DFT results

According to PET-OMat-S (machine-learned potential), Ge replacing In in cubic InSn (Pm$\bar{3}$m, No. 221) (sublattice concentration 1/16) has a substitution energy E$_{sub}$ of 0.43 eV.
At the DFT-PBEsol level, the (110) surface plane of orthorhombic B$_{2}$CoMnNi$_{2}$ (Fmm2, No. 42) (5.4 Å thin film) shows a DOS within ~0.2 eV of E$_{F}$ of 0.741 states/eV per atom, a near-E$_{F}$ spin polarization of -1.35 % and a largest on-site spin moment of 3.247 Bohr magnetons.
At the MACE-MPA-0 (machine-learned potential) level, Sn (Ia-3) shows a V/N of 32.7 Å^3/atom. Measurements on Sn (I41/amd) find a volume of 27.06 Å³/atom (298 K, diffraction).
According to DFT-PBE, a neutral Hg-on-Cd antisite defect (site 2 of 4) in trigonal Cd$_{4}$Hg$_{2}$S$_{3}$Se$_{3}$ (P3m1, No. 156) (36-atom host supercell, chemical potentials taken from the elemental phases) has an E$_{f}$ of 0.91 eV.
According to DFT-HSE06, the (110) surface plane of galena (PbS) (10.6 Å thin film) has a calculated minimum direct energy gap of 0.528 eV. Experiment gives bulk PbS (rocksalt, Fm-3m) a smallest direct gap of 0.41 eV (300 K, direct).
According to DFT-PBE, rhombohedral MgO$_{3}$Zr (R3c, No. 161) has a cell parameter a of 5.325 Å, a lattice parameter c of 14.37 Å, a crystal density of 4.618 g cm⁻³, a mean nearest-neighbour distance of 2.051 Å and a minimum interatomic distance of 2.046 Å.
At the rSCAN level, the (11$\bar{2}$0) surface plane of rhombohedral CGe$_{2}$Si (R3m, No. 160) (7.1 Å thin film) shows a workfunction of 4.72 eV.
According to DFT-r2SCAN, the (001) surface plane of orthorhombic BaCl$_{2}$ (18.7 Å thin film) (remark: doubtful: it includes the strain energy of another functional's geometry) has a surface energy γ of 0.32 J m⁻².
At the r2SCAN+SOC level, the (0001) surface of Nb3S4 (P63/m) (8.4 Å film) shows a calculated E$_{g}$ of 0.00 eV. In experiments on bulk Nb3S4 (P63/m), the band gap is 0 eV (a metal, no gap).
According to DFT-PBEsol, NiCu2Al3 (P-3m1) has a V/N of 12.5 Å^3/atom.
At the DFT-PBE level, In5AlN4P2 (Cm) shows a cell parameter a of 13.80 Å, a unit-cell parameter b of 3.664 Å, a lattice parameter c of 8.870 Å, a crystal density of 5.548 g cm⁻³, a mean nearest-neighbour distance of 2.172 Å and a β (conventional cell) of 106.3 deg.
At the r2SCAN+rVV10 level, an isolated sheet of rhombohedral PbSb$_{2}$Te$_{4}$ (R$\bar{3}$m, No. 166) (N = 2 layers) shows an ionization potential of 4.85 eV.
At the DFT-PBEsol level, a (100)-oriented film of BiIn (thickness ≈ 12 Å, Sb substituted for the outermost Bi) shows a workfunction of 4.27 eV.
At the DFT-PBEsol level, the (100) surface plane of tetragonal O$_{6}$SnSr$_{2}$Ti (I4/m, No. 87) (8.4 Å thin film) shows an electron affinity of 3.74 eV.
According to DFT-PBEsol, the (11$\bar{2}$0) surface plane of hexagonal CoCu (P$\bar{6}$m2, No. 187) (7.4 Å thin film) has a DOS within ~0.2 eV of E$_{F}$ of 1.145 states/eV per atom and a largest on-site spin moment of 1.847 Bohr magnetons.
At the DFT-PBE level, Zn replacing Pd in monoclinic As$_{2}$Pd$_{2}$Sr (P2/m, No. 10) (sublattice concentration 1/12) shows a substitution energy E$_{sub}$ of 0.41 eV.
According to DFT-PBE, monoclinic Al$_{6}$AsP$_{3}$Sb$_{2}$ (C2, No. 5) has a V/N of 24.1 Å^3/atom.
According to LDA (VWN), a (010)-oriented film of IrPt (thickness ≈ 8 Å, Ni substituted for the outermost Ir) has a net magnetization of 0.00 μ_B/atom.
At the DFT-PBE level, Nb replacing Hf in a sheet of ClHfN (sublattice concentration 1/8) (remark: doubtful) shows a total magnetization of the cell of 0.112 Bohr magnetons and a largest on-site spin moment of 0.036 Bohr magnetons.
At the revTPSS level, the (001) surface plane of tetragonal Ag$_{4}$O$_{4}$W (I4/mmm, No. 139) (9.7 Å thin film) shows an electron affinity of 3.76 eV.
According to B3LYP, a neutral O vacancy in tetragonal AgCsO (I4/mmm, No. 139) (simulation box of 36 atoms) has a calculated widest gap in the density of states around E$_{F}$ of 2.566 eV and a calculated E$_{gap}$ (HOMO-LUMO) of 2.566 eV.
At the PET-OMat-S (machine-learned potential) level, a neutral Sc-on-Y antisite defect in orthorhombic InN$_{4}$Sc$_{2}$Y (Pmm2, No. 25) (biaxially strained by +2% in the (001) plane (ordered-cell indices), supercell of 32 atoms, chemical potentials of the pure elements) shows an E$_{f}$ of -0.30 eV.
According to DFT-PBEsol, the (010) surface plane of monoclinic CN$_{3}$Zr$_{4}$ (C2/m, No. 12) (8.0 Å thin film) has a surface energy γ of 2.93 J m⁻².
According to DFT-PBE, the (010) surface of Pb2SnS2Se (Cm) (8.5 Å film) has a calculated E$_{g}$ of 1.10 eV.